Calculated properties

ordered Hg₀.₂₅Zn₀.₇₅Te (I-42m) by HSE06 -> computed Eg 1.55 eV
β-Li₃O₄V by HSE06 -> computed Eg 5.87 eV; vs observed: optical gap 3.87 eV (single crystal, UV-visible transmission edge)
cubic perovskite GaLaO₃ by G0W0 with spin-orbit coupling -> computed Eg 5.05 eV; vs observed: GaLaO3 (Pnma): band gap 4.4 eV
Ga₄GeS₄ (Pa-3) by HSE06 -> computed Eg 2.87 eV
Cd3ZnO4 (Pmn21) by HSE06 -> computed Eg 1.30 eV; vs observed: Cd3ZnO4 (alloy, Fm-3m): optical gap 2.8 eV
N₂Si (Pa-3) by r2SCAN -> computed Eg 5.75 eV
O₆Si₂Ti (C2) by HSE06 -> computed Eg 6.16 eV
PdSnZr (F-43m) by r2SCAN -> computed Eg 0.56 eV